Calculated properties

1. 1T-HfSe2 in P-3m1, sheet, 4 layers: PBE theoretical lowest direct band-gap energy E_dir 1.378 eV [expt.: bulk HfSe2 (1T, P-3m1): smallest direct gap 2.02 eV (reflectivity)]
2. ZnGeN2 in P21/c, (010) surface, 12.7 Å film: LDA theoretical lowest direct band-gap energy E_dir 1.622 eV [expt.: bulk ZnGeN2 (Pna21): band gap 3.3 eV (approximate value)]
3. ZnHgSSe(11-20) surface in R3m, t_film = 8.1 Å: PBE0@PBE theoretical lowest direct band-gap energy E_dir 2.817 eV
4. monoclinic GeP in C2/m, sheet, 1 layer: PBE0@PBE theoretical lowest direct band-gap energy E_dir 3.270 eV [expt.: bulk GeP (C2/m): band gap 0.9 eV]
5. MoSTe in Cm, 2D sheet, thickness of 2 layers: LDA theoretical lowest direct band-gap energy E_dir 0.983 eV
6. ScTaO4(100) surface in I-4m2, t_film = 7.8 Å: PBEsol theoretical lowest direct band-gap energy E_dir 3.712 eV
7. rutile GeO2(100) surface, t_film = 11.0 Å: TPSS theoretical lowest direct band-gap energy E_dir 2.458 eV [expt.: bulk GeO2 (rutile, P42/mnm): band gap 4.6 eV (single crystal, spectroscopic ellipsometry)]
8. LiGaTe2, thin (11-20)-oriented layer, ~11 Å thick, indexed on the ordered crystal's axes: vdW-DF-C09 theoretical lowest direct band-gap energy E_dir 0.638 eV
9. AlBN2 in P3m1: PBE theoretical lowest direct band-gap energy E_dir 5.001 eV
10. zinc blende SiGe: LAK theoretical lowest direct band-gap energy E_dir 2.615 eV
11. cubic diamond (C), (111) surface, 4.1-Å-thick slab passivated with hydrogen: HSE06 theoretical lowest direct band-gap energy E_dir 3.838 eV [expt.: bulk C (diamond, Fd-3m): smallest direct gap 7.12 eV (natural diamond, onset of direct absorption, optical absorption)]
12. Janus SnSSe, 2D sheet, thickness of 2 layers: vdW-DF2 theoretical lowest direct band-gap energy E_dir 1.204 eV
13. InGa2N3(100) surface in Cmc21, t_film = 5.0 Å: PBEsol theoretical lowest direct band-gap energy E_dir 1.146 eV
14. Li2HCl(11-20) surface in R-3m, t_film = 8.3 Å: r2SCAN theoretical lowest direct band-gap energy E_dir 4.169 eV
15. Ge-IV(110) surface, 4.9-Å-thick slab passivated with hydrogen: BLYP theoretical lowest direct band-gap energy E_dir 1.493 eV
16. γ-GaSe, 2D sheet, thickness of 2 layers: LDA theoretical lowest direct band-gap energy E_dir 1.366 eV [expt.: GaSe (R3m): band gap 3.5 eV (film, doped, 1 layer, 77 K, Scanning tunnelling spectroscopy)]